Simulation summary

| Formula | Symmetry | Case | Method | Remark | Result | experiment |
|---|---|---|---|---|---|---|
| TaW2 | Fmmm | - | rev-vdW-DF2 | - | density of states within about 0.2 eV of the Fermi level 0.440 states/eV per atom; mean Fermi velocity 8.045 10⁵ m/s | - |
| Cu3LiNa2Cl6 | P31m, #157 | - | PBE | doubtful | mean electronic relative permittivity 3.352 | - |
| AuCu2AsSeS3 | Cm | - | PBE | - | density 5.683 g/cm³; mean distance to the nearest neighbour 2.342 Å; lattice constant a 7.903 Å; lattice constant b 7.841 Å; lattice constant c 5.415 Å; β of the conventional cell 90.52 ° | - |
| GaAs | - | point defect Ge_Ga, site fraction 1/16 | PBE+D3(BJ) | - | theoretical gap between filled and empty levels 0.000 eV | - |
| NbTaO5(100) slab | Pmn2_1, #31 | 7.7 Å thick film | PBE | doubtful: it includes the strain energy of another functional's geometry | surface energy 0.58 J/m2 | - |
| tetragonal perovskite TiBaO3 | - | - | MACE-MPA-0 (machine-learned potential) | - | volume 13.4 Å³/atom | volume 12.86 Å³/atom (diffraction) |
| Ga4TeSe2S | P2/m | sheet, 2 layers | GLLB-SC | - | theoretical band gap 2.29 eV | - |
| IrLi | P-6m2, #187 | - | LDA | - | formation energy -0.21 eV/atom | - |